CoMnS (F-43m, No. 216)
functional: DFT (LDA)
B0: 178 GPa

TiSSe, ultrathin sheet, +2.4% in-plane uniaxial strain perpendicular to the shortest lattice vector, other dimensions fixed
functional: GFN1-xTB (tight binding)
total energy per atom referenced to zero strain: 2.388 meV per atom
2D uniaxial stress σ (positive in tension): 0.996 N/m

ZnCd3O4 (C2/m, No. 12)
functional: PBE0
remark: doubtful: it includes the strain energy of another functional's geometry
total energy with respect to the C2/m-ordered phase: -0.008 meV per atom

BiP3Se2Te4 (Imm2, No. 44)
functional: DFT (r2SCAN)
cell length a: 4.014 Å
b lattice parameter: 5.979 Å
cell parameter along the c axis: 21.62 Å
crystallographic density Dx: 6.210 g/cm3
average nearest-neighbor distance ⟨dNN⟩: 2.778 Å
smallest first-neighbour distance of selenium: 2.907 Å

Ni2YB2C (I4/mmm, No. 139)
functional: r²SCAN+rVV10
calculated energy gap: 0.0 eV
measured: band gap 0 eV (a metal, no gap)

Al2Tl2SSe3 (P3m1, No. 156), -0.8% [1-100] uniaxial strain
functional: PBEsol+D3
effective mass of electrons: 0.09 mₑ

Ga3AlO6 (R3, No. 146), +3% biaxial strain in (0001), no Poisson relaxation
functional: HSE06@PBE
calculated direct band gap: 3.958 eV
measured: Al0.5Ga1.5O3 (alloy, monoclinic beta, C2/m): band gap 5.15 eV (film, XPS energy loss onset)

TaVAs2Br2, ultrathin sheet
functional: DFT-PBEsol
average DOS within approximately ±0.2 eV of the Fermi level: 0.713 states/eV per atom
spin polarization near the Fermi level: -33.72 %
maximum local spin moment: 0.725 μ_B

Mo2WNbS5Se3, ultrathin sheet, under an in-plane biaxial strain of +2%
functional: rSCAN
remark: doubtful
workfunction: 5.8 eV

Fe2OS (R-3m, No. 166), cell parameters taken from Co2OS
functional: DFT-PBEsol
net magnetization: 0.0 μB/atom

CoAu2AgSn4 (P2/m), +0.5% uniaxial strain along [010]
functional: DFT-PBEsol
mean atomic volume: 21 Å3/atom

β-Y2Si2O7 (C2/m, No. 12), +0.5% [010] uniaxial strain
functional: DFT-PBE
total energy per atom referenced to zero strain: 0.124 meV per atom
uniaxial stress σ (positive in tension): 0.564 GPa

W2Se3S, ultrathin sheet, under an in-plane biaxial strain of +0.5%
functional: DFT-PBEsol
effective mass of electrons: 0.37 mₑ

Ni3Ru2Ta2Si8 (R3m, No. 160)
functional: MACE-MPA-0 (machine-learned potential)
remark: without LO-TO splitting
ω_max(Γ): 343 1/cm

NbTaScLuO8 (P2, No. 3)
functional: DFT-PBEsol
calculated energy gap: 3.7 eV

Nb2SrCaO6 (P4/mmm, No. 123)
functional: DFT-PBEsol
Hill-averaged shear modulus GH: 77.70 GPa
isotropic Young's modulus in the Voigt–Reuss–Hill (VRH) scheme: 205.3 GPa
elastic tensor component C11: 394.8 GPa
elastic tensor component C12: 87.38 GPa
elastic tensor component C13: 91.15 GPa
elastic tensor component C33: 390.2 GPa